Computed values

Task: estimate the r2SCAN result for LiNbRuPb (No. 216).
Answer: atomic volume 16.3 Å³/atom

Q: What does MACE-MPA-0 (machine-learned potential) give for Rh3Ir (No. 194)?
A: The heat of formation is 0.04 eV per atom.

Q: What does r2SCAN+rVV10 give for 1T-HfS2?
A: The calculated band gap is 1.36 eV.
As measured, it has a band gap of 2.0 eV (indirect).

Task: estimate the LDA result for Fe3Co2Ir2Cu (P4mm) (1 + 1 superlattice).
Answer: net spin moment 1.54 μB/atom

Q: What does r2SCAN give for Sr3MgSe4 (No. 123)?
A: The theoretical density is 4.365 g/cm³, the average nearest-neighbor distance is 2.926 Å, the cell parameter a is 4.352 Å, the c lattice constant is 12.11 Å and the average bond length from Se to its 6 closest atoms is 3.062 Å.

Q: What does PET-OMat-S (machine-learned potential) give for Li3AgH4Se4 (No. 3)?
A: The heat of formation is -0.51 eV per atom.

Q: What does PBEsol give for MgZnC (No. 123) (superlattice period 4 + 4)?
A: The reflectance at 589 nm is 34.80 %, the refractive index at 589 nm is 3.780, the extinction coefficient κ (λ = 589 nm) is 0.586, the refractive index at 193 nm is 1.975 and the extinction coefficient κ (λ = 193 nm) is 2.612.

Q: What does r2SCAN give for Ni3Pd3Cd2 (No. 187) (superlattice period 1 + 1)?
A: The electronic DOS in a window of about ±0.4 eV centered on the Fermi energy is 0.728 states/eV per atom, the spin polarization around the Fermi energy is -54.54 % and the largest local spin magnetic moment μ_spin is 0.766 μB.

Task: estimate the r2SCAN result for Ca4Pt4AlCd (No. 47) (superlattice period 1 + 1).
Answer: average bond length from Cd to its 4 closest atoms 2.675 Å

Q: What does HSE06 give for Ba2Pt2InSnGe4 (No. 99) (superlattice period 2 + 2)?
A: The calculated band gap is 0.00 eV.

Task: estimate the HSE06 result for Mn4Al2InGa (P4/mmm) (1 + 1 superlattice).
Answer: net spin moment 1.73 μB/atom

Q: What does revTPSS give for Zr3Cd (Pm-3n) (remark: doubtful: it includes the strain energy of another functional's geometry)?
A: The heat of formation is -0.11 eV per atom.

Q: What does PBEsol give for NaCl-type InAs?
A: The calculated band gap is 0.00 eV.
Measurements on InAs (F-43m) find a band gap of 0.36 eV.

Task: estimate the r2SCAN result for ε-TaN (No. 189).
Answer: heat of formation -1.37 eV per atom
In the lab, TaN (phase not stated) shows a formation enthalpy of -58.2 kcal/mol (298 K).

Task: estimate the r2SCAN result for ScTiCuAl3 (P-6m2) (2 + 2 superlattice).
Answer: theoretical density 4.014 g/cm³, average nearest-neighbor distance 2.631 Å, cell parameter a 4.330 Å, c lattice constant 12.09 Å, average bond length from Sc to its 14 closest atoms 2.986 Å and average bond length from Ti to its 14 closest atoms 2.888 Å

Task: estimate the rev-vdW-DF2 result for TiBr2I2 (No. 65).
Answer: atomic volume 32.0 Å³/atom

Q: What does MACE-MPA-0 (machine-learned potential) give for Mg2NiAl (P63/mmc)?
A: The heat of formation is -0.23 eV per atom.

Q: What does r2SCAN give for Co2NiCuAl2In2 (No. 25) (superlattice period 1 + 1)?
A: The net spin moment is 0.21 μB/atom.

Q: What does vdW-DF2 give for ordered Na0.5Li0.5ScS2 (No. 156) (superlattice period 1 + 1)?
A: The calculated band gap is 1.57 eV.

Q: What does r2SCAN give for SnGeS4 (I-4) (1 + 1 superlattice)?
A: The hole eff. mass (directional harmonic avg.) is 0.670 m₀, the shear modulus (VRH average) is 11.61 GPa, the aggregate Young's modulus Y (VRH) is 29.03 GPa, the ν (Hill average) is 0.251, the vL (polycrystal) is 3.225 km s⁻¹ and the S-wave velocity of the polycrystalline material is 1.861 km s⁻¹.

Task: estimate the PBEsol result for TaWRu4In2 (No. 166) (superlattice period 2 + 2).
Answer: heat of formation -0.09 eV per atom

Q: What does r2SCAN give for Nb2Pd3Pt3 (No. 59) (superlattice period 2 + 2)?
A: The heat of formation is -0.59 eV per atom.

Task: estimate the PBEsol result for Pb3SnS4 (No. 25).
Answer: atomic volume 25.3 Å³/atom

Q: What does r2SCAN give for MoPd3 (No. 139)?
A: The electronic DOS in a window of about ±0.4 eV centered on the Fermi energy is 0.760 states/eV per atom.

Q: What does r2SCAN give for FeNiAu2 (P4mm) (remark: doubtful: it relaxed to a cell whose proportions differ from the given one's by over 8%)?
A: The heat of formation is 0.02 eV per atom.

Task: estimate the r2SCAN result for ordered Fe2CoSi0.5Ge0.5 (No. 115) (superlattice period 1 + 1).
Answer: net spin moment 1.38 μB/atom

Task: estimate the r2SCAN result for ordered TaMo1.5W1.5 (No. 47) (superlattice period 1 + 1).
Answer: heat of formation -0.11 eV per atom

Q: What does HSE06 give for ZrNbC (No. 164) (superlattice period 4 + 4) (remark: doubtful: it includes the strain energy of another functional's geometry)?
A: The heat of formation is -0.67 eV per atom.

Q: What does LDA give for a 2D sheet of TaS2 (bilayer, 180° twist, S on top of Ta)?
A: The electronic DOS in a window of about ±0.2 eV centered on the Fermi energy is 0.790 states/eV per atom.

Task: estimate the PBEsol result for Ca2SnPbAsP (No. 99) (superlattice period 1 + 1).
Answer: incompressibility 46 GPa

Q: What does r2SCAN-L give for Ti2Ge (No. 140) (remark: doubtful: it includes the strain energy of another functional's geometry)?
A: The heat of formation is -0.54 eV per atom.

Task: estimate the LDA result for MnP-type PdGe (No. 62) (remark: doubtful: it includes the strain energy of another functional's geometry).
Answer: heat of formation -0.51 eV per atom